1. PdRhNb6 (Pm-3): r2SCAN meta-GGA volume 17.2 Å³ per atom
2. ULiBrF4 (C2/m): r2SCAN+U volume 18.0 Å³ per atom
3. BiLiFr2I6 (Fm-3m): r2SCAN+rVV10 volume 43.1 Å³ per atom
4. Y3Ni6Zn5 (Immm): r2SCAN meta-GGA volume 15.5 Å³ per atom
5. MnTeO2 (R-3m): r2SCAN+U volume 14.5 Å³ per atom
6. CsClO3 (R3m): r2SCAN meta-GGA volume 19.6 Å³ per atom; vs experimental value: volume 19.67 Å³/atom (298 K, diffraction)
7. KNpS2O8 (P-1): r2SCAN meta-GGA volume 13.3 Å³ per atom; vs experimental value: volume 13.09 Å³/atom (100 K, diffraction)
8. Al12Cu5La2 (R-3m): r2SCAN meta-GGA volume 16.6 Å³ per atom